Compound	Symmetry	Case	Theory	Remark	Result	expt.
Al2 Pd2 Pt1	C2	-	mBEEF	-	calculated band gap 0.00 eV	-
ordered Mo1.5W1.5Si	R32	biaxially strained by +1% in the (0001) plane	PBEsol	-	volume 14.7 Å³/atom	-
Sn1 Te10 Zr1	Amm2	-	rev-vdW-DF2	-	volume 34.3 Å³/atom	-
As1 S1	P63mc	-	HSE06+D3(BJ)	doubtful	density of states within about 0.2 eV of the Fermi level 0.686 states/eV per atom	-
OsAg2CuO4	P2/m	-	r²SCAN	-	density 8.749 g/cm³; mean distance to the nearest neighbour 2.032 Å; lattice constant a 5.628 Å; lattice constant b 2.787 Å; lattice constant c 6.934 Å; β of the conventional cell 111.4 °	-
Ga1 Mo6 Ni1	Pm-3	-	SevenNet-0 (machine-learned potential)	-	lowest optical phonon at the zone centre (negative if imaginary) 124.1 cm⁻¹	-
Mo3 Se2 Te4	P-6m2	-	rVV10	-	volume 25.4 Å³/atom	-
Nb1 S1	P63/mmc	starting from the wurtzite structure	PET-MAD-S 1.6 (machine-learned potential)	-	volume 18.7 Å³/atom	Nb1 S1 (P-6m2): volume = 15.55 Å³/atom (diffraction)
Hg6S5Se	C222	-	PBEsol	-	volume 25.9 Å³/atom	-
C1 Gd2 N2 O2	P-3m1	biaxially strained by +1.6% in the (0001) plane	r²SCAN	-	magnetic moment 2.00 μB/atom	-
C5 Si2 Ti1 V2	P3m1	-	r²SCAN	-	density of states within about 0.2 eV of the Fermi level 0.406 states/eV per atom	-
C3H20N4Se10	Fmm2	same cell size and shape as C3H20N4S10	r²SCAN+rVV10	doubtful	hole mass (harmonic mean over directions) 2.050 m_e	-
Hg2 Mg1 Te3	P-3m1	-	r²SCAN	-	density 8.014 g/cm³; mean distance to the nearest neighbour 3.006 Å; lattice constant a 4.289 Å; lattice constant c 10.51 Å; mean distance from the Mg site to its 6 nearest neighbours 2.981 Å	-
C14H8Se2	P21/c	-	TASK	-	electron effective mass 2.44 m_e	-
Cu2 Nb1 Ni2 Rh1	Imm2	-	PET-OMat-S (machine-learned potential)	-	formation energy -0.16 eV/atom	-
Cr1 Ir2 Sn1	Fm-3m	-	RPA@PBEsol	doubtful: it includes the strain energy of another functional's geometry	formation energy -0.09 eV/atom	-
Ni3Co2	Cmmm	-	PBEsol	-	volume 10.6 Å³/atom	-
ordered Sr0.5Ca0.5P2O4	Cm	-	r²SCAN+D3(BJ)	-	formation energy -2.19 eV/atom	-
Fe2 Ge1 Sb1 Zr2	I-42d	FM state	LDA	doubtful: it includes the strain energy of another functional's geometry	formation energy -0.39 eV/atom	-
CH4	I-43m	-	HSE06+D3	-	onset of strong absorption (10 per μm) 9.876 eV; reflectance at 589 nm 2.422 %; refractive index at 589 nm 1.369; extinction coefficient at 589 nm 0.000; refractive index at 193 nm 1.444; extinction coefficient at 193 nm 0.000	-
Co1 Cu2	P-3m1	-	mBEEF	-	magnetic moment 0.58 μB/atom	-
β-oxygen (O)	-	+2% biaxial strain parallel to (0001), zero out-of-plane strain	TM	-	electron effective mass 3.12 m_e	-
C2 Ta1 Ti2	P63/mmc	-	LDA	doubtful: it includes the strain energy of another functional's geometry	formation energy -0.69 eV/atom	-
Sc4IrCu3	I4/mmm	I4/mmm order with 50% unlike pairs	r²SCAN+rVV10	-	density of states within about 0.4 eV of the Fermi level 0.644 states/eV per atom; energy relative to the P4/mmm order -16.41 meV/atom	-